| Formula | Space group | System | lab value | Functional | Remark | ω_max(Γ) [1/cm] |
|---|---|---|---|---|---|---|
| RbTlO | R3m | - | - | PBEsol | without LO-TO splitting | 337 |
| MoCu | Pmma | - | - | PBEsol | without LO-TO splitting | 257 |
| ordered CuIn0.5Al0.5Se2 | I-42m | - | - | r²SCAN | without LO-TO splitting | 369 |
| VNbP2 | P-3m1 | - | - | PBEsol | without LO-TO splitting | 417 |
| orthorhombic NiGe | - | -2% biaxial strain parallel to (001) | - | r²SCAN | without LO-TO splitting | 291 |
| LaTaO4 | Cmc21 | - | LaTaO4 (P21/c): highest zone-centre phonon 832 cm⁻¹ (polycrystal, 97.5% dense, infrared reflectivity fit) | PET-MAD-S 1.6 (machine-learned potential) | without LO-TO splitting | 802 |
| ZrTe2 | R-3m | -0.5% biaxial strain parallel to (0001) | - | rVV10 | without LO-TO splitting | 202 |
| NbOsSb | F-43m | - | - | MACE-MPA-0 (machine-learned potential) | without LO-TO splitting | 183 |
| Mg2SeTe | I-42d | - | - | r²SCAN | without LO-TO splitting | 306 |
| rock-salt AlN | - | - | AlN (F-43m): highest zone-centre phonon 646 cm⁻¹ (film, infrared spectroscopic ellipsometry) | r2SCAN+D3(BJ)-ATM | without LO-TO splitting | 476 |
| SrHgC2O6 | R-3 | - | - | MACE-MPA-0 (machine-learned potential) | without LO-TO splitting | 1336 |
| Fe3GaAl2 | P4/mmm | -2.4% biaxial strain parallel to (001) | - | r²SCAN | doubtful: it relaxed to a cell whose proportions differ from the given one's by over 8%; without LO-TO splitting | 382 |
| ordered In0.5Al0.5Sb0.25As0.75 | P-4m2 | - | - | HSE06 | without LO-TO splitting | 357 |
| Zr6Al2GaC3 | C2/m | -1% biaxial strain parallel to (001) | - | PET-OMAD-S (machine-learned potential) | without LO-TO splitting | 610 |
| MgTiRhIn | F-43m | - | - | PBEsol | without LO-TO splitting | 314 |
| CuAlTe2 | Pm | under 1 GPa pressure | - | PET-OMAD-S+D3(BJ) (machine-learned potential) | doubtful; without LO-TO splitting | 364 |
| CsPbBiBr6 | P312 | in the CsPbBiCl6 lattice | - | PBEsol | without LO-TO splitting | 161 |
| MoPt3Al2 | P4/mmm | in the MoRu3Al2 lattice | - | SevenNet-l3i5 (machine-learned potential) | without LO-TO splitting | 372 |
| NbF2Cl2 | P2/c | under 4.5 GPa pressure | - | rVV10 | without LO-TO splitting | 517 |
| BeHgZn2S4 | I-42m | - | - | B3LYP+SOC | without LO-TO splitting | 495 |
| Hf3Zn2In | P4/mmm | -0.5% uniaxial strain along [001] | - | PET-OMat-S (machine-learned potential) | without LO-TO splitting | 178 |
| delafossite CuGaO2 | R-3m | +0.5% biaxial strain in the (10-10) plane | unstrained CuGaO2 (rhombohedral delafossite, R-3m): highest zone-centre phonon 729 cm⁻¹ (Raman spectroscopy) | LDA | without LO-TO splitting | 732 |
| AgCu3O2 | P2 | in the InCu3O2 lattice | - | PBEsol | without LO-TO splitting | 607 |
| CsNaCdSnS4 | I-4 | - | - | PBEsol | without LO-TO splitting | 344 |
| HgPbSn2S3Se | Pm | - | - | r²SCAN | without LO-TO splitting | 252 |
| ZrPd2In | P63/mmc | - | - | PBEsol | without LO-TO splitting | 205 |
| ZrCuSn | P63mc | +1.5% equibiaxial strain in (0001), other strain components zero | - | r²SCAN | without LO-TO splitting | 194 |
| ordered AgIn0.5Al0.5TeSe | P1 | - | - | r²SCAN | without LO-TO splitting | 339 |
| WHfTiO6 | P312 | - | - | PBEsol | without LO-TO splitting | 655 |
| ordered Hf2In0.5Ga0.5 | C2/m | - | - | r²SCAN | without LO-TO splitting | 190 |
| Sc4Zr2Cr2ON | I4/mmm | - | - | PBEsol | without LO-TO splitting | 553 |
| Be3ZnTe4 | P-43m | - | - | PET-OMAD-S (machine-learned potential) | without LO-TO splitting | 506 |